{"formula": "V2Sn", "sg": "I4/mmm, tetragonal", "case": "at 9 GPa", "xc": "LDA", "average volume per atom [Å³ per atom]": 14.3}
{"formula": "ordered ZnGe0.5Si0.5N2", "sg": "I-42m, tetragonal", "case": "-3% [001] uniaxial strain", "xc": "AM05", "average volume per atom [Å³ per atom]": 10.7}
{"formula": "TiVS2Se2", "sg": "P-3m1, trigonal", "xc": "rVV10", "average volume per atom [Å³ per atom]": 20.1}
{"formula": "CsGaS2", "sg": "C2, monoclinic", "xc": "PBEsol", "average volume per atom [Å³ per atom]": 34.1, "observed": "CsGaS2 (C2/c): volume 30.83 Å³/atom (diffraction)"}
{"formula": "HfAuAl", "sg": "P63/mmc, hexagonal", "xc": "optPBE-vdW", "average volume per atom [Å³ per atom]": 18.3}
{"formula": "AuCu3", "sg": "Pmm2, orthorhombic", "xc": "PET-MAD-S 1.6 (machine-learned potential)", "average volume per atom [Å³ per atom]": 13.2, "observed": "AuCu3 (Pm-3m): volume 13.08 Å³/atom (diffraction)"}
{"formula": "K2Ca2SbBi", "sg": "P4mm, tetragonal", "xc": "r2SCAN", "average volume per atom [Å³ per atom]": 40.0}
{"formula": "Ge2BiInSe5", "sg": "Cm, monoclinic", "xc": "HSE06", "average volume per atom [Å³ per atom]": 26.7}
{"formula": "ordered YSc0.5Al0.5N2", "sg": "Pmmm, orthorhombic", "xc": "r2SCAN", "average volume per atom [Å³ per atom]": 12.6}
{"formula": "ordered Cd0.25Hg0.75Te0.25Se0.75", "sg": "Cm, monoclinic", "xc": "Stillinger-Weber (force field)", "average volume per atom [Å³ per atom]": 29.4}
{"formula": "Au2InZn3", "sg": "P-4m2, tetragonal", "xc": "LDA", "average volume per atom [Å³ per atom]": 18.7}
{"formula": "BeZnGe2As4", "sg": "I-4, tetragonal", "xc": "PBEsol", "average volume per atom [Å³ per atom]": 20.9}
{"formula": "WRu", "sg": "P4/nmm, tetragonal", "xc": "LDA", "average volume per atom [Å³ per atom]": 14.4}
{"formula": "Ac2SH4", "sg": "R-3m, rhombohedral", "xc": "LDA", "average volume per atom [Å³ per atom]": 15.7}
{"formula": "Ta3Cr5", "sg": "P4/mmm", "xc": "HSE06", "average volume per atom [Å³ per atom]": 13.7}
{"formula": "YNi2Ga", "sg": "R-3m", "xc": "BLYP", "average volume per atom [Å³ per atom]": 17.6}
{"formula": "Ge5Si3", "sg": "Pm", "case": "+3.6% biaxial strain in the (001) plane", "xc": "GFN1-xTB (tight binding)", "average volume per atom [Å³ per atom]": 24.6}
{"formula": "Mg2PbSiSb4", "sg": "I-4, tetragonal", "xc": "r2SCAN", "average volume per atom [Å³ per atom]": 33.2}
{"formula": "Ge4SF6", "sg": "R3, rhombohedral", "case": "at 3 GPa", "xc": "LDA", "average volume per atom [Å³ per atom]": 14.3}
{"formula": "ordered MgTe0.5Se0.5", "sg": "P4/nmm, tetragonal", "case": "(4+4) SL", "xc": "PBEsol", "average volume per atom [Å³ per atom]": 23.1}
{"formula": "TiSnTe4", "sg": "P3m1", "xc": "LDA", "average volume per atom [Å³ per atom]": 27.5}
{"formula": "La2Zn2Sn", "sg": "Immm", "xc": "HISS+SOC", "average volume per atom [Å³ per atom]": 25.9}
{"formula": "In4Al2P3Sb3", "sg": "P3m1, trigonal", "case": "+0.8% [11-20] uniaxial strain", "xc": "mBEEF", "average volume per atom [Å³ per atom]": 28.5}
{"formula": "ScAgS2", "sg": "P3m1, trigonal", "xc": "r2SCAN", "average volume per atom [Å³ per atom]": 20.9}
{"formula": "Cs4Mg2Cd2As3P", "sg": "Fmm2", "xc": "PET-MAD-S 1.6 (machine-learned potential)", "average volume per atom [Å³ per atom]": 30.7}
{"formula": "Cs2CaCl2I2", "sg": "I4/mmm, tetragonal", "xc": "r2SCAN", "average volume per atom [Å³ per atom]": 41.2}
{"formula": "MgSeO4", "sg": "I-4, tetragonal", "xc": "PBEsol", "average volume per atom [Å³ per atom]": 18.7}
{"formula": "ordered In2GeTe0.5S0.5", "sg": "I-4, tetragonal", "xc": "r2SCAN+rVV10", "average volume per atom [Å³ per atom]": 29.8}
{"formula": "ordered In0.25Al0.75As0.5Sb0.5", "sg": "Cm, monoclinic", "xc": "SCAN0", "average volume per atom [Å³ per atom]": 26.7}
{"formula": "TiNbO4", "sg": "I-4m2, tetragonal", "case": "+1% [001] uniaxial strain", "xc": "SevenNet-0 (machine-learned potential)", "average volume per atom [Å³ per atom]": 12.7}
{"formula": "In4NPSbAs", "sg": "I-4, tetragonal", "xc": "LDA", "average volume per atom [Å³ per atom]": 24.0}
{"formula": "Zn5HgO6", "sg": "C2/m, monoclinic", "xc": "PBEsol+D3(BJ)", "average volume per atom [Å³ per atom]": 10.3}